First-principles data

crystal	space group	functional	remark	volume [Å³/atom]	measured
AgAu3	C2/m	EAM (force field)	-	16.8	-
α-Cr	-	BLYP	doubtful	11.9	volume = 11.99 Å³/atom (diffraction)
Ru2TaTi	P4/mmm	DFT (r2SCAN)	-	15.1	-
TmMg3	Pm-3m	DFT (r2SCAN)	-	25.8	-
NiCuAl2	P4/mmm	PET-OMat-S (machine-learned potential)	-	12.6	-
BCT-ZnO	-	MACE-MPA-0 (machine-learned potential)	-	13.0	ZnO (P63mc): volume = 11.90 Å³/atom (293 K, diffraction)
Au2GaSn2Bi	P-4m2	DFT (PBEsol)	-	24.2	-
HgCd3Se3S	Pm	PET-MAD-S 1.6+D3(BJ) (machine-learned potential)	-	27.7	-
C11b NbSi2	I4/mmm	PW91	-	15.0	NbSi2 (P6222): volume = 14.60 Å³/atom (diffraction)
InTe	R3m	PET-OMAD-S+D3(BJ) (machine-learned potential)	-	32.7	InTe (Fm-3m): volume = 29.22 Å³/atom (diffraction)
ZnMnK4Te4	I222	DFT (PBE)	-	37.0	-
CdLi6Br8	Fm-3m	SevenNet-l3i5+D3(BJ) (machine-learned potential)	-	21.6	-
L12 Au3Pt	-	DFT (r2SCAN)	-	16.9	-
MgSiN2	R3m	PET-OMat-S (machine-learned potential)	-	11.1	-
hexagonal LaCl3	-	SevenNet-0 (machine-learned potential)	-	27.4	-
alpha-SnO	P4/nmm	PBE+D3(BJ)	-	17.5	volume = 17.46 Å³/atom (diffraction)